First-principles data

Within r2SCAN+rVV10, monoclinic Y(OH)2I (space group P21/m, monoclinic) is found to have a calculated electronic band gap of 2.95 eV.
Within r2SCAN+U, orthorhombic Cs2Co2O5 (space group Cmcm, orthorhombic) is found to have a V/N of 22.1 A^3/atom.
Li5Mn3F12 (space group P1) was studied in r2SCAN+U, where its formation energy equals -3.02 eV atom⁻¹.
Within PBE, cryolite-type Na3CrF6 is found to have a V/N of 12.9 A^3/atom. In experiments on it, the volume is 12.39 Å³/atom (diffraction).
Within PBE with spin-orbit coupling, by independent particles and with the shift to HSE06's gap, at long wavelengths, orthorhombic HfSn2O6 (space group Pnnm, orthorhombic) (gap: HSE06, wavelength: 589, thickness: 500) is found to have a n(0) (IPA, with SOC) of 2.01 and a static-limit birefringence Δn(0) at the independent-particle level (SOC included) of 0.095.
tetragonal CoAlBO4 (space group I-4, tetragonal) (transition: Néel) was studied in PBE force theorem, where its θ_CW (magnetic force theorem) equals -45 K, its spin-wave bandwidth (magnetic force theorem) equals 9 meV and its spin-wave velocity (magnetic force theorem) equals 4.0 km s⁻¹.
Within r2SCAN+U, tetragonal RaFeSi2O6 (space group P4/mmm, tetragonal) is found to have a formation energy of -2.88 eV atom⁻¹.
Within r2SCAN0, orthorhombic YP3O9 (space group C2221, orthorhombic) is found to have a net magnetic moment μ of 0.00 Bohr magnetons per atom.
Within r2SCAN, orthorhombic VClF2 (space group Pnma, orthorhombic) is found to have a formation energy of -2.66 eV atom⁻¹.
orthorhombic Zn2ThSe4 (space group Cccm, orthorhombic) was studied in r2SCAN+rVV10, where its formation energy equals -1.25 eV atom⁻¹.
Within r2SCAN+rVV10, monoclinic Na2SnSe3 (space group P21/c, monoclinic) is found to have a density of 4.07 g/cc, an energy relative to the most stable decomposition products of 28 meV/atom and an atomisation energy per atom of 3.23 eV atom⁻¹. When Na2SnSe3 (monoclinic) is measured, the density is 3.92 g/cm³ (experimental density).
Within PBE, cubic LiMgCuGe (space group F-43m, cubic) is found to have a density of 4.68 g/cc, an atomisation energy per atom of 2.81 eV atom⁻¹ and an electronic density of states at the Fermi level N(E_F) of 0.15 per eV per atom.
Zr2Ta3Os3Ir2 (space group Immm) was studied in PBE, where its V/N equals 17.3 A^3/atom.
monoclinic Np3Zr2Si4 (space group P21/c, monoclinic) was studied in r2SCAN, where its density equals 8.65 g/cc, its energy relative to the most stable decomposition products equals 1 meV/atom, its atomisation energy per atom equals 5.50 eV atom⁻¹ and its electronic density of states at the Fermi level N(E_F) equals 0.69 per eV per atom.
Within r2SCAN, monoclinic K4Tl2O3 (space group C2/m, monoclinic) is found to have a calculated minimum direct energy gap of 2.17 eV.
monoclinic RbCrBr3 (space group C2/c, monoclinic) was studied in r2SCAN+rVV10, where its V/N equals 30.1 A^3/atom.
hexagonal ZrPd2Zn (space group P63/mmc, hexagonal) was studied in PBEsol, where its calculated electronic band gap equals 0.00 eV.
Zr2TiS6 (space group P-31m) was studied in HSE06, where its calculated electronic band gap equals 1.41 eV.
Within r2SCAN+rVV10, orthorhombic CsAuBiAs (space group Cmc21, orthorhombic) is found to have a density of 7.63 g/cc and an atomisation energy per atom of 2.87 eV atom⁻¹.
Within the RPA on formation and cohesion (on PBEsol's orbitals), rock-salt LaSe (space group Fm-3m) is found to have a formation energy in the random phase approximation of -2.09 eV atom⁻¹. In experiments on it, the formation enthalpy is -398.5 kJ/mol (298 K).
Within rev-vdW-DF2, trigonal Ti2Cl (space group P-3m1, trigonal) is found to have a V/N of 18.0 A^3/atom.
Within r2SCAN, cubic Zr4Rh5Sn4 (space group P-43m, cubic) is found to have a V/N of 19.8 A^3/atom.
monoclinic MnI2·2H2O (space group C2/m, monoclinic) was studied in r2SCAN+rVV10, where its formation energy equals -0.99 eV atom⁻¹. In the lab, MnI2(H2O)2 (phase not stated) shows a formation enthalpy of -201.4 kcal/mol (298 K).
tetragonal K3BP2 (space group P42/mnm, tetragonal) was studied in DD-RSH-CAM, where its calculated electronic band gap equals 3.33 eV.
triclinic Ba3Bi2Si3O12 (space group P-1, triclinic) was studied in HSEsol, where its V/N equals 16.0 A^3/atom.
Within r2SCAN+U, tetragonal Ba6Co5NbO17 (space group P-42m, tetragonal) is found to have a maximum magnetic moment on an individual atom of 2.92 μB, a magnetization of 0.00 T, a modulus of the electron spin polarization P(E_F) of 0.0 % and an energy gain of the FM state over the most stable alternative spin configuration of -58 meV per magnetic atom.
Within r2SCAN+rVV10, triclinic NaNi2TeO6 (space group P1, triclinic) is found to have a maximum magnetic moment on an individual atom of 1.56 μB, a magnetization of 0.00 T and an energy gain of the FM state over the most stable alternative spin configuration of -30 meV per magnetic atom.
CaEu2Te3 (space group P6322) was studied in r2SCAN (remark: the magnetic order is undecided), where its net magnetic moment μ equals 2.33 Bohr magnetons per atom.
Within r2SCAN, orthorhombic Cs2AgAuO2 (space group Fmmm, orthorhombic) is found to have a formation energy of -0.92 eV atom⁻¹.
Within HSE06, hexagonal Sr2LuTa3O11 (space group P63/m, hexagonal) is found to have a calculated minimum direct energy gap of 5.61 eV, a calculated fundamental gap including spin–orbit effects of 5.43 eV, a density of 8.29 g/cc and an energy relative to the most stable decomposition products of 33 meV/atom.
triclinic EuH4B2O2 (space group P1, triclinic) was studied in r2SCAN, where its net magnetic moment μ equals 0.78 Bohr magnetons per atom.
Within PBE, tetragonal Ti2Be2Al (space group P4/mbm, tetragonal) is found to have a V/N of 13.1 A^3/atom.